{"formula": "Co3Mn", "sg": "R-3m", "case": "-1% biaxial strain in the (0001) plane", "xc": "DFT (PBE)", "density of states within about 0.2 eV of the Fermi level [states/eV per atom]": 1.113, "mean Fermi velocity [10⁵ m/s]": 2.897, "spin polarisation near the Fermi level [%]": -41.29, "largest spin moment on one atom [μB]": 2.700, "experiment": "unstrained Co0.75Mn0.25 (alloy, Fm-3m): ordered moment 0.6 μB (for Co, average moment)"}
{"formula": "L10 CoPt", "sg": "P4/mmm", "xc": "DFT (r2SCAN)", "density of states within about 0.2 eV of the Fermi level [states/eV per atom]": 0.735, "mean Fermi velocity [10⁵ m/s]": 4.696, "spin polarisation near the Fermi level [%]": -59.57, "largest spin moment on one atom [μB]": 2.140, "experiment": "ordered moment 1.7 μB (for Co, on a powder)"}
{"formula": "MoW2Nb2", "sg": "Cm", "case": "+3% biaxial strain in the (001) plane, other dimensions held", "xc": "TPSS", "density of states within about 0.2 eV of the Fermi level [states/eV per atom]": 0.548}
{"formula": "β-PtTi", "case": "at 9 GPa", "xc": "DFT (PBEsol)", "density of states within about 0.2 eV of the Fermi level [states/eV per atom]": 1.344, "mean Fermi velocity [10⁵ m/s]": 4.134}
{"formula": "GePb2C2", "sg": "R3m", "case": "at 6 GPa", "xc": "rVV10", "density of states within about 0.2 eV of the Fermi level [states/eV per atom]": 0.310}
{"formula": "AgAuCu2", "sg": "Pmm2", "case": "+1% biaxial strain in the (001) plane, other dimensions held", "xc": "DFT (PBEsol)", "remark": "doubtful", "density of states within about 0.2 eV of the Fermi level [states/eV per atom]": 0.291}
{"formula": "Ni3IrSi4", "sg": "Pm", "xc": "TPSS", "density of states within about 0.2 eV of the Fermi level [states/eV per atom]": 0.272}
{"formula": "TiPtSSe3", "sg": "P3m1", "xc": "optB88-vdW", "remark": "doubtful", "density of states within about 0.2 eV of the Fermi level [states/eV per atom]": 0.253}
{"formula": "Ni2PdIrSi4", "sg": "Pm", "xc": "DFT (PBEsol)", "density of states within about 0.2 eV of the Fermi level [states/eV per atom]": 0.283}
{"formula": "GePb3C3Sn", "sg": "Pm", "xc": "DFT (PBE)", "density of states within about 0.2 eV of the Fermi level [states/eV per atom]": 0.204}
{"formula": "Al4WTi", "sg": "Amm2", "xc": "DFT (PBEsol)", "density of states within about 0.2 eV of the Fermi level [states/eV per atom]": 0.600}
{"formula": "VSc2N3", "sg": "P-3m1", "case": "+3.6% uniaxial strain along [11-20], other dimensions held", "xc": "DFT (LDA)", "density of states within about 0.2 eV of the Fermi level [states/eV per atom]": 0.297, "uniaxial stress, positive in tension [GPa]": 16.54}
{"formula": "PdCoFe6", "sg": "Amm2", "xc": "SCAN", "density of states within about 0.2 eV of the Fermi level [states/eV per atom]": 0.392, "spin polarisation near the Fermi level [%]": -31.61, "largest spin moment on one atom [μB]": 2.944}
{"formula": "VLi2Se2", "sg": "P-4m2", "xc": "DFT (PBEsol)", "density of states within about 0.2 eV of the Fermi level [states/eV per atom]": 0.463, "spin polarisation near the Fermi level [%]": 98.99, "largest spin moment on one atom [μB]": 2.354}
{"formula": "Fe2BSb", "sg": "P2_1", "case": "+2.25% biaxial strain in the (001) plane", "xc": "RPBE", "density of states within about 0.2 eV of the Fermi level [states/eV per atom]": 0.615, "spin polarisation near the Fermi level [%]": -38.00, "largest spin moment on one atom [μB]": 2.299}
{"formula": "Hf7Sr", "sg": "Pmm2", "xc": "WC", "density of states within about 0.2 eV of the Fermi level [states/eV per atom]": 0.857}